Calculated properties

Task: estimate the r2SCAN0 result for ZnSc2S4 thiospinel.
Answer: lattice constant a 10.487 Å
When it is measured, a = 10.483 Å (spinel).

Task: estimate the DFT-LDA result for delta′-LiAl3.
Answer: elastic constant C33 143 GPa, elastic constant C44 42.2 GPa and elastic constant C66 42.2 GPa

Q: What does r2SCAN+D4 give for Bi1 O9 Sm1 W2 in Pnma?
A: The volume is 14.0 Å³/atom.
Experimentally, Bi1 O9 Sm1 W2 (Pnma) has a volume of 14.09 Å³/atom (293 K, diffraction).

Task: estimate the BLYP result for calomel (HgCl) (remark: without LO-TO splitting).
Answer: highest zone-center phonon 268 cm-1
Experimentally, it has a highest zone-centre phonon of 270 cm⁻¹ (A1g symmetric Hg-Cl stretch, Raman).

Task: estimate the PBE+D3 result for high-temperature monoclinic Bi2MoO6 (remark: D3 may have made this false).
Answer: electronic permittivity 5.64

Task: estimate the AM05 result for B2 ZrCo.
Answer: volume 15.4 Å³/atom
Experiment gives it a volume of 16.29 Å³/atom (diffraction).

Q: What does vdW-DF2 give for SiS2-type BeCl2?
A: The volume is 23.0 Å³/atom.
Measurements on it find a volume of 22.58 Å³/atom (diffraction).

Task: estimate the rVV10 result for Bi6 Cu3 I1 S10 in Pnma.
Answer: lattice constant a 17.752 Å, lattice constant b 4.057 Å and lattice constant c 27.607 Å
As measured, it has a = 17.476, b = 4.008, c = 27.391 Å (296 K, diffraction, on the paper's own axes).

Q: What does DFT (PBE) give for Nb3Au in Pm-3n?
A: The longitudinal speed of sound is 4.92 km/s, the transverse speed of sound is 2.38 km/s and the Debye temperature is 297 K.
In experiments on Nb3Au (Pm-3n), the Debye temperature is 253 K (by calorimetry).

Q: What does AM05 give for A15 Ti3Au?
A: The spin moment of Ti is 0.00 μB.

Q: What does OFR2 give for half-Heusler TiPtSn?
A: The formation energy is -0.90 eV/atom.

Q: What does AM05 give for Ba1 O1 S1 Zn1 in Cmcm?
A: The lattice constant a is 3.920 Å, the lattice constant b is 12.834 Å and the lattice constant c is 6.075 Å.
In the lab, it shows a = 3.962, b = 12.854, c = 6.117 Å (240 K, diffraction, on the paper's own axes).